| crystal | space group | system | method | remark | result | experiment |
|---|---|---|---|---|---|---|
| Sb2Ti2V2O11 | C2/m | - | PBE+U | - | a-axis lattice constant 14.89 Å; cell parameter along the b axis 3.740 Å; cell length c 10.29 Å; conventional-cell β 133.3 degrees | - |
| L21 GeMnNi$_{2}$ | - | pressurized to 3 GPa | rev-vdW-DF2 | - | magnetic moment 0.94 Bohr magnetons per atom | - |
| Ge$_{5}$S$_{3}$Se$_{5}$Sn$_{3}$ | - | two-dimensional crystal | GGA-PBE | doubtful | ionization potential 4.78 eV | - |
| fluorite-type SiO2 | Fm-3m | - | GGA-PBE | - | total energy with respect to the C2/c structure 1280 meV atom⁻¹ | - |
| FeNiPt | P3m1 | - | EAM (force field) | - | average volume per atom 12.1 Å3/atom | - |
| N$_{5}$Nb$_{2}$Ti$_{3}$ | R$\bar{3}$m | - | PET-OMAD-S (machine-learned potential) | - | lowest zone-centre optic mode frequency (negative when imaginary) 113.8 1/cm | - |
| Bi2FeAlO6 | R3 | - | B3LYP | - | calculated energy band gap 3.30 eV | - |
| FeO$_{6}$Sr$_{2}$Ta | P4/mmm | +1.5% strain along [100], no Poisson relaxation | r²SCAN | - | ⟨d$_{NN}$⟩ 2.114 Å; shortest bond length from O to its first coordination sphere 1.956 Å; longest O–neighbour distance in the first coordination sphere 2.094 Å | - |
| fluorite-type CoSi$_{2}$ | - | pressurized to 4 GPa | r²SCAN | - | a-axis lattice constant 5.280 Å; ρ 5.195 g/cm³; ⟨d$_{NN}$⟩ 2.286 Å; shortest bond length from Co to its first coordination sphere 2.286 Å; longest Co–neighbour distance in the first coordination sphere 2.286 Å; (V − V$_{0}$)/V$_{0}$ -1.900 % | CoSi2 (Fm-3m) at ambient pressure: a = 5.365 Å (300 K); CoSi2 (fluorite, Fm-3m) at ambient pressure: density 4.94 g/cm³ (pycnometry) |
| CoMnNi$_{6}$ | Pmm2 | uniaxial [010] strain of +2% | GGA-PBEsol | - | magnetic moment 1.05 Bohr magnetons per atom | - |
| AsGeRu$_{6}$ | R$\bar{3}$m | - | LAK | doubtful: it includes the strain energy of another functional's geometry | formation energy per atom 0.17 eV atom⁻¹ | - |
| alpha-O$_{2}$Sb | - | - | HSEsol | - | calculated E$_{g}$ (direct) 3.108 eV | band gap 3.26 eV (powder, UV-vis absorption at room temperature) |
| MoSSe | P$\bar{6}$m2 | uniaxial [11$\bar{2}$0] strain of +2% | GFN1-xTB (tight binding) | doubtful: it relaxed to a cell whose proportions differ from the given one's by over 8% | calculated E$_{g}$ (direct) 0.510 eV | - |
| K2NiF4-type O$_{4}$Sr$_{2}$Ti | - | pressurized to 10 GPa | PET-OMAD-S (machine-learned potential) | without LO-TO splitting | highest Γ-point phonon frequency 618 1/cm | O4Sr2Ti (I4/mmm) at ambient pressure: highest zone-centre phonon 578 cm⁻¹ (powder, Raman) |
| GeN$_{8}$Si$_{5}$ | Pm | uniaxial [010] strain of +2% | GGA-PBE | - | longest Ge–neighbour distance in the first coordination sphere 1.848 Å; mean strain normal to the load axis -0.366 % | - |
| cuprite Cu$_{2}$O | - | (001) plane strained biaxially by +2.4%, remaining dimensions unchanged | MACE-MPA-0 (machine-learned potential) | - | strain energy 10.36 meV atom⁻¹; average in-plane normal stress (+ tensile, − compressive) 4.927 GPa | - |